PbSi4C5 [R3m] | SevenNet-l3i5 (machine-learned potential) | bulk modulus 192 GPa
trigonal Sc2InN3 [P-3m1] | PW91 | bulk modulus 184 GPa
GaN [P-6m2] | r2SCAN+rVV10 | bulk modulus 101 GPa [lab value: GaN (hexagonal, P63mc): bulk modulus = 188 GPa]
MgPb3 [P-6m2] | RPBE | bulk modulus 32 GPa
Pt [Fm-3m] | r2SCAN meta-GGA | bulk modulus 274 GPa [lab value: bulk modulus = 277 GPa (equation of state from compression to 100 GPa)]
InS [P63/mmc] | DFT-LDA | bulk modulus 37 GPa
niningerite (MgS) | PET-MAD-S 1.6+D3(BJ) (machine-learned potential) | bulk modulus 85 GPa [lab value: bulk modulus = 78.9 GPa (powder, high-pressure equation of state)]
ScC [Fm-3m], on the lattice of NbC | DFT (PBEsol) | bulk modulus 261 GPa
cubic MoFe2Al [Fm-3m] | DFT (PBE) (remark: not the ground state) | bulk modulus 226 GPa
CuAu-ordered Ga0.5Al0.5As [P-4m2] | DFT (PBEsol) | bulk modulus 71 GPa
cubic PtSi [Pm-3m] | DFT (PBEsol) | bulk modulus 206 GPa
rhombohedral MnZrO3 [R3c] | MACE-MPA-0 (machine-learned potential) | bulk modulus 162 GPa
tetragonal CuBi2O6 [P4_2/mnm] | SevenNet-l3i5 (machine-learned potential) | bulk modulus 121 GPa
rhombohedral InGaAl3As5 [R3m] | PET-MAD-S 1.6 (machine-learned potential) | bulk modulus 64 GPa
rhombohedral ZnSnO3 [R32], R32 starting configuration | rigid-ion Morse (force field) | bulk modulus 160 GPa
orthorhombic TiTa [Cmmm] | PET-OMAD-S (machine-learned potential) | bulk modulus 134 GPa
orthorhombic TiWCo4 [Pmma] | PET-OMat-S (machine-learned potential) | bulk modulus 211 GPa
cubic Li3Bi [Fm-3m] | PW91 | bulk modulus 29 GPa
trigonal In2Ga3AlAs6 [P3m1] | DFT (PBEsol) | bulk modulus 64 GPa
monoclinic Ti4B3C [Pm] | PET-OMAD-S (machine-learned potential) | bulk modulus 205 GPa
orthorhombic ScFeTa2O8 [Imm2] | SevenNet-0 (machine-learned potential) | bulk modulus 186 GPa
wurtzite BeTe | GFN1-xTB (tight binding) | bulk modulus 88 GPa [lab value: BeTe (zinc blende (B3), F-43m): bulk modulus = 66.8 GPa (powder, 300 K)]
trigonal LaY2N3 [P-3m1] | MACE-MPA-0 (machine-learned potential) | bulk modulus 142 GPa
Zn2SeTe [P3m1] | DFT (PBEsol) | bulk modulus 56 GPa
SrHg2 [P6/mmm] | DFT (PBEsol) | bulk modulus 37 GPa
rhombohedral CoCrO3 [R32] | PET-OMat-S (machine-learned potential) | bulk modulus 202 GPa
Cu [Fm-3m] | SCAN | bulk modulus 169 GPa [lab value: bulk modulus = 140 GPa (fcc)]
cubic Al [Fm-3m] | DFT (PBEsol) | bulk modulus 83 GPa [lab value: bulk modulus = 75.5 GPa (293 K)]
rock-salt LaS [Fm-3m] | PET-OMat-S (machine-learned potential) | bulk modulus 78 GPa [lab value: bulk modulus = 89 GPa]
cubic NaLaTi2O6 [Fm-3m], at 12 GPa | PET-MAD-S 1.6 (machine-learned potential) | bulk modulus 241 GPa
elpasolite K2LiScF6, at 6 GPa | MACE-MPA-0 (machine-learned potential) | bulk modulus 67 GPa
cubic Cs2PbF6 [Fm-3m], with the lattice vectors of Cs2GeF6 | PET-MAD-S 1.6 (machine-learned potential) | bulk modulus 23 GPa